monoclinic Bi1 In2 Se1 [P21/c] was studied in HSE06 hybrid DFT, where its calculated smallest valence-to-conduction band separation at the same k-point equals 0.06 eV.
monoclinic Rb2 S4 Te1 [C2/m] was studied in HSE06 hybrid DFT, where its calculated smallest valence-to-conduction band separation at the same k-point equals 2.51 eV, its calculated SOC-corrected band gap equals 2.36 eV, its theoretical density equals 3.31 g/cm³ and its signed distance to the hull of all other phases (positive above) equals 39 meV atom⁻¹.
tetragonal O4 Rh1 Sb1 [I41md] was studied in r2SCAN+U, where its calculated smallest valence-to-conduction band separation at the same k-point equals 0.89 eV.
Within HSE06 hybrid DFT, hexagonal Ga1 Lu1 O3 [P63cm] is found to have a calculated smallest valence-to-conduction band separation at the same k-point of 4.60 eV, a theoretical density of 8.19 g/cm³ and a signed distance to the hull of all other phases (positive above) of 14 meV atom⁻¹. Experiment gives Ga1 Lu1 O3 (phase not stated) a density of 8.8 g/cm³.
monoclinic Hf1 O4 Sn1 [P2/c] was studied in r2SCANh, where its calculated smallest valence-to-conduction band separation at the same k-point equals 5.18 eV, its theoretical density equals 8.33 g/cm³ and its signed distance to the hull of all other phases (positive above) equals 30 meV atom⁻¹.
Ce3Th4O14 [C2/m] was studied in HSE06 hybrid DFT, where its calculated smallest valence-to-conduction band separation at the same k-point equals 3.52 eV.
cubic SrTiO3 [Pm-3m] was studied in r2SCANh, where its calculated smallest valence-to-conduction band separation at the same k-point equals 3.47 eV, its calculated SOC-corrected band gap equals 3.09 eV, its theoretical density equals 5.15 g/cm³ and its signed distance to the hull of all other phases (positive above) equals -48 meV atom⁻¹. As measured, it has a smallest direct gap of 3.75 eV (perovskite, ellipsometry), a band gap of 3.2 eV (298 K) and a density of 5.13 g/cm³ (synthetic).
Within HSE06 hybrid DFT, orthorhombic barium digermanate [Cmce] is found to have a calculated smallest valence-to-conduction band separation at the same k-point of 3.96 eV, a calculated SOC-corrected band gap of 3.96 eV, a theoretical density of 6.12 g/cm³ and a signed distance to the hull of all other phases (positive above) of 59 meV atom⁻¹.